the Cu-Au-Sn-Bi compound CuAuSn6Bi2 (#5) was studied in PBEsol, where its density equals 9.173 g/cm³, its mean distance to the nearest neighbour equals 2.793 Å, its lattice constant a equals 6.505 Å, its lattice constant b equals 11.94 Å, its lattice constant c equals 6.486 Å and its β of the conventional cell equals 90.11 °. Within rev-vdW-DF2, the hafnium niobium telluride HfNbTe4 (#10) is found to have a mean distance from the Nb site to its 6 nearest neighbours of 2.826 Å. Within PBEsol, LiNO3 (R-3c) (-0.5% uniaxial strain along [11-20]) (remark: without LO-TO splitting) is found to have a top optical phonon of 1412 cm-1. When unstrained LiNO3 (R-3c) is measured, the highest zone-centre phonon is 1385 cm⁻¹ (single crystal, polarized Raman spectroscopy). Within AM05, the Hf-Ag compound Hf2Ag (#139) (ε_biax = +3% in the (001) plane, all other strains zero) is found to have a lowest optical phonon at the zone centre (negative if imaginary) of 105.0 cm⁻¹. Within GW (G0W0 from LDA), the gallium aluminum nitride Ga2AlN3 (#156) (ε_biax = +3% in the (0001) plane, all other strains zero) is found to have a theoretical band gap of 3.14 eV. Experiment gives Ga2AlN3 (alloy, P63mc) a band gap of 4.09 eV (film, photoluminescence peak). Within HSE06, Si is found to have a theoretical band gap of 1.28 eV. When it is measured, the band gap is 1.12 eV (diamond cubic, 300 K, absorptance spectroscopy with Tauc analysis). Within PBEsol, SnSi7 (Cm) is found to have a volume of 21.5 Å³/atom. Cr2AlB2 (Cmmm) (+0.5% biaxial strain in the (100) plane) was studied in PBEsol, where its volume equals 9.3 Å³/atom. the Pt-Hg-In compound PtHgIn (#156) (P3m1 ordering, 67% unlike pairs) was studied in r²SCAN, where its theoretical band gap equals 0.00 eV. Within PBE, HfZrTiSiO8 (#3) (biaxially strained by +1% in the (100) plane) (remark: doubtful) is found to have a hole mass (harmonic mean over directions) of 2.888 m_e. Within r²SCAN, the Ni-In-Cu compound NiInCu (#107) (3 GPa) is found to have a lattice constant a of 3.113 Å, a lattice constant c of 8.531 Å, a density of 9.522 g/cm³, a mean distance to the nearest neighbour of 2.562 Å and a mean distance from the In site to its 12 nearest neighbours of 2.761 Å. Co3NiSi8 (R-3m) (-1% uniaxial strain along [1-100]) was studied in PBE, where its mean transverse strain equals 0.321 %. Within EAM (force field), fcc Fe (Fm-3m) (remark: not the ground state) is found to have a volume of 11.9 Å³/atom. In experiments on it, the volume is 11.58 Å³/atom (diffraction). Within PBE, NaLiBa2Sb2 (P-62m) is found to have a density of 4.411 g/cm³, a mean distance to the nearest neighbour of 3.297 Å, a lattice constant a of 8.427 Å, a lattice constant c of 10.06 Å and a mean distance from the Sb site to its 9 nearest neighbours of 3.423 Å. ordered Hf0.25Zr0.75 (#194) (biaxially strained by +1.6% in the (0001) plane) was studied in PW91, where its theoretical band gap equals 0.00 eV. Within rev-vdW-DF2, Ge5S4Se6 (P-3m1) (+1.2% biaxial strain in the (0001) plane) is found to have a strain normal to the (0001) plane of -1.162 %. Within LDA, ordered Ga0.5Al0.5P (#156) is found to have an elastic constant C33 of 191.3 GPa and an elastic constant C44 of 41.20 GPa. the tungsten chromium oxide WCr3O12 (#6) was studied in rVV10, where its hole mass (harmonic mean over directions) equals 2.304 m_e. Within PET-MAD-S 1.6 (machine-learned potential), In2AlNP2 (P3m1) (at 4.5 GPa) is found to have a volume of 19.4 Å³/atom. the strontium titanium nitride SrTiN2 (#129) was studied in PBEsol (remark: doubtful), where its hole mass (harmonic mean over directions) equals 0.344 m_e. Within PBE0@PBE, ordered Ge0.5Sn0.25Si0.25O2 (#71) (biaxially strained by -2.4% in the (010) plane) is found to have a theoretical band gap of 5.10 eV. the barium calcium tungsten sulfide Ba2CaWS6 (#87) (ε_biax = +3% in the (100) plane, all other strains zero) was studied in PBEsol (remark: doubtful), where its energy relative to the unstrained cell equals 17.16 meV/atom. the barium tin zirconium oxide BaSnZr2O6 (#25) (biaxially strained by +1% in the (001) plane) was studied in PBEsol (remark: doubtful), where its hole mass (harmonic mean over directions) equals 2.206 m_e. A sheet of TbLaTe6 (+0.8% biaxial strain in its plane) was studied in r²SCAN, where its net moment equals 0.75 μB/atom. Within vdW-DF-cx, defect chalcopyrite CdIn2Se4 (#82) is found to have a volume of 28.3 Å³/atom. SrZrO3 (Amm2) was studied in LDA, where its theoretical smallest direct gap equals 3.653 eV. Within PET-OMat-S (machine-learned potential), the aluminum oxide Al2O3 (#148) (+1.5% shear, axes [1-100] and [0001]) is found to have an energy relative to the unstrained cell of 0.609 meV/atom and a shear stress of 1.379 GPa. Within PBE, the Ti-Nb compound TiNb (#65) (biaxially strained by +1% in the (010) plane) is found to have a longest distance from Ti to its first shell of neighbours of 2.865 Å and a strain normal to the (010) plane of -1.175 %. Within PBEsol, the Fe-Co compound Fe7Co (#229) (biaxially strained by +2.4% in the (001) plane) is found to have a density of states within about 0.2 eV of the Fermi level of 0.826 states/eV per atom, a spin polarisation near the Fermi level of 27.44 %, a largest spin moment on one atom of 2.394 μB and a mean in-plane stress, positive in tension of 7.294 GPa. Within PBE+D3(BJ), ordered InSbS1.5Se1.5 (#160) (1 GPa) (remark: doubtful) is found to have a mean electron mass of 0.26 m_e. the aluminum hydride AlH3 (#167) (biaxially strained by -2.25% in the (10-10) plane) was studied in HSE06@PBE, where its theoretical band gap equals 3.90 eV. Experiment gives unstrained AlH3 (R-3c) an optical gap of 3.72 eV (powder, UV-vis diffuse reflectance absorption edge). Ge2Sb2Te5 (#8) (biaxially strained by +2% in the (001) plane) was studied in PBEsol, where its lattice constant a equals 13.61 Å, its lattice constant b equals 6.100 Å, its lattice constant c equals 9.523 Å, its density equals 6.170 g/cm³, its mean distance to the nearest neighbour equals 2.852 Å and its shortest distance from Ge to its first shell of neighbours equals 2.752 Å. Experiment gives unstrained Ge2Sb2Te5 (trigonal, P-3m1) a density of 6.35 g/cm³ (single crystal, X-ray density).